r2SCAN+U gives BaFeBP2O9 (P-1, triclinic) a largest sphere-integrated spin magnetic moment of 3.85 μB.

r2SCAN+U predicts that V4O7F5 (P1) has a largest sphere-integrated spin magnetic moment of 0.63 μB.

r2SCAN+U predicts that ferric fluoride (P6/mmm, hexagonal) has a largest sphere-integrated spin magnetic moment of 4.09 μB. In the lab, it shows an ordered moment of 4.07 μB (hexagonal tungsten bronze, for Fe, neutron diffraction).

r²SCAN predicts that Ti7Cr6 (C2/m) has a largest sphere-integrated spin magnetic moment of 2.27 μB.

r²SCAN gives Ag2V3SbS6 (Amm2) a largest sphere-integrated spin magnetic moment of 0.53 μB.

r²SCAN gives V12MoSn3 intermetallic (Pmmm, orthorhombic) a largest sphere-integrated spin magnetic moment of 0.91 μB.

r2SCAN+U+rVV10 gives Ni3(PO4)2·8H2O (C2/m, monoclinic) a largest sphere-integrated spin magnetic moment of 1.73 μB.

r²SCAN predicts that LaFe4Al (Cmmm) has a largest sphere-integrated spin magnetic moment of 2.67 μB and an energy change from the most favourable altermagnetic order to the most favourable competing order of -234 meV per magnetic atom.

r2SCAN+U predicts that Ag2CuZnF6 (silver copper zinc fluoride) (P2_1/c, monoclinic) has a largest sphere-integrated spin magnetic moment of 0.80 μB and an energy change from the most favourable altermagnetic order to the most favourable competing order of -1.8 meV per magnetic atom.

r²SCAN predicts that Mn2Rh9Zn intermetallic (P4/mmm, tetragonal) has a largest sphere-integrated spin magnetic moment of 3.68 μB.

r2SCAN+U+rVV10 predicts that MgV6O5F19 (P1, triclinic) has a largest sphere-integrated spin magnetic moment of 0.78 μB.

r²SCAN predicts that Sc2Co3Si (P63/mmc) has a largest sphere-integrated spin magnetic moment of 1.44 μB and an energy change from the most favourable altermagnetic order to the most favourable competing order of -137 meV per magnetic atom.

r²SCAN gives Y2Co2SiC (Immm, orthorhombic) a largest sphere-integrated spin magnetic moment of 0.82 μB.

r2SCAN+rVV10 predicts that cesium hexachlororhenate(IV) (Fm-3m, cubic) has a largest sphere-integrated spin magnetic moment of 1.83 μB.

r2SCAN+U gives Ba3CuSb2O9 (C2/m) a largest sphere-integrated spin magnetic moment of 0.75 μB.

r²SCAN predicts that NpPt intermetallic (Cmcm, orthorhombic) has a largest sphere-integrated spin magnetic moment of 3.62 μB.

r²SCAN predicts that Ta2Mn3Fe intermetallic (P6_3/mmc, hexagonal) has a largest sphere-integrated spin magnetic moment of 2.25 μB and an energy change from the most favourable altermagnetic order to the most favourable competing order of -64 meV per magnetic atom.

r2SCAN+rVV10 predicts that Ce4Te3S4 (C2/m, monoclinic) has a largest sphere-integrated spin magnetic moment of 1.00 μB and an energy change from the most favourable altermagnetic order to the most favourable competing order of -0.8 meV per magnetic atom.

r2SCAN+U predicts that Tl2ZnMnF6 (thallium zinc manganese fluoride) (Fm-3m, cubic) has a largest sphere-integrated spin magnetic moment of 4.28 μB.

r2SCAN+U gives NiScAlO4 (nickel scandium aluminum oxide) (Imma, orthorhombic) a largest sphere-integrated spin magnetic moment of 1.69 μB and an energy change from the most favourable altermagnetic order to the most favourable competing order of -10 meV per magnetic atom.

r2SCAN+U predicts that Ba2Cu2CrF12 (P-1) has a largest sphere-integrated spin magnetic moment of 1.70 μB.

r²SCAN gives CrGa2Sb2 (Ibam) a largest sphere-integrated spin magnetic moment of 2.38 μB. In the lab, CrGa2Sb2 (orthorhombic Iba2) shows an ordered moment of 1.5 μB (ceramic, for Cr, SQUID magnetometry).

r2SCAN+U+rVV10 predicts that NH4Co(HCO2)Cl2 (C2/c, monoclinic) has a largest sphere-integrated spin magnetic moment of 2.59 μB, an average spin splitting within 1 eV below the valence band maximum of 0.029 eV, a mean spin splitting ⟨ΔE_s⟩ of the empty bands (lowest 1 eV) of 0.016 eV and an energy change from the most favourable altermagnetic order to the most favourable competing order of 0.0 meV per magnetic atom.

r²SCAN predicts that Ti5V7 intermetallic (P-3m1, trigonal) has a largest sphere-integrated spin magnetic moment of 0.95 μB.

r2SCAN+rVV10 predicts that RbTiPo2 (C2/c, monoclinic) has a largest sphere-integrated spin magnetic moment of 0.97 μB.

r²SCAN gives FeNb4C2S4 (P2/m, monoclinic) a largest sphere-integrated spin magnetic moment of 3.17 μB.

r²SCAN predicts that Zr4CoZn3 intermetallic (P4/mmm, tetragonal) has a largest sphere-integrated spin magnetic moment of 1.64 μB.

r²SCAN predicts that ZrCo2SiC (Cmcm, orthorhombic) has a largest sphere-integrated spin magnetic moment of 0.67 μB and an energy change from the most favourable altermagnetic order to the most favourable competing order of -41 meV per magnetic atom.

r²SCAN gives La2MnRh2 intermetallic (Immm, orthorhombic) a largest sphere-integrated spin magnetic moment of 3.90 μB.

r²SCAN predicts that Co4InAs3 (cobalt indium arsenide) (Imm2, orthorhombic) has a largest sphere-integrated spin magnetic moment of 0.66 μB and an energy change from the most favourable altermagnetic order to the most favourable competing order of -19 meV per magnetic atom.

r²SCAN gives Zr6FeAl2H10 (zirconium iron aluminum hydride) (P-62c, hexagonal) a largest sphere-integrated spin magnetic moment of 1.58 μB, an average spin splitting within 1 eV below the valence band maximum of 0.013 eV, a mean spin splitting ⟨ΔE_s⟩ of the empty bands (lowest 1 eV) of 0.013 eV, a maximum current spin polarization of 0.0 % and an energy change from the most favourable altermagnetic order to the most favourable competing order of 0.7 meV per magnetic atom.

r²SCAN gives K2FeS2F (P-3m1, trigonal) a largest sphere-integrated spin magnetic moment of 3.81 μB.